Simulation summary

In experiments on Mn3Sn (P63/mmc), the volume is 15.77 Å³/atom (diffraction).
Task: estimate the GGA-PBEsol result for Mn3Sn (No. 225) (remark: not the ground state).
Answer: volume per atom 13.7 Å³ per atom

Task: estimate the r²SCAN result for Au3In2PdSn3 (No. 156).
Answer: volume per atom 23.2 Å³ per atom